Computed values

At the rVV10 level, cubic perovskite ETO shows a volume of 12 Å³/atom. When it is measured, the volume is 11.91 Å³/atom (diffraction).
At the r²SCAN+rVV10 level, Nb$_{4}$AlC$_{3}$ in P6$_{3}$/mmc shows an isotropic shear modulus of 156 GPa, an isotropic Young's modulus of 382 GPa, an isotropic Poisson's ratio of 0.223, an elastic constant C11 of 448 GPa, an elastic constant C12 of 131 GPa and an elastic constant C13 of 138 GPa. When it is measured, the shear modulus is 127 GPa, the Young's modulus is 306 GPa and the Poisson's ratio is 0.2 (413 MAX phase).
At the PBEsol level, lutetium nickel borocarbide (LuNi$_{2}$B$_{2}$C) in I4/mmm shows a net moment of 0.0 μB/atom.
At the PBE level, Co$_{2}$FeGa in Fm-3m shows a lattice constant a of 5.720 Å. Measurements on it find a = 5.737 Å (diffraction).